In$_{2}$GaAs$_{3}$ [Imm2], under +4.5% shear between [001] and [100]
functional: DFT-PBE
remark: without LO-TO splitting
highest optical phonon frequency at Γ: 235 1/cm

SnPSe3 [C2/m]
functional: optB88-vdW
volume: 29 Å^3/atom
measured: SnPSe3 (P21/c): volume 25.23 Å³/atom (diffraction)

TaWS$_{2}$Se$_{2}$ [P$\bar{6}$m2], +3% (0001) biaxial strain
functional: r²SCAN+D3(BJ)
DOS within ~0.2 eV of E$_{F}$: 0.432 states/eV per atom
energy difference ΔE with respect to the unstrained lattice: 27.25 meV atom⁻¹
direction-averaged in-plane stress σ$_{ip}$ (positive for tension): 6.981 GPa

InSbTe$_{3}$ [Immm], 4 GPa
functional: DFT-PBE
remark: doubtful
DOS within ~0.2 eV of E$_{F}$: 0.360 states/eV per atom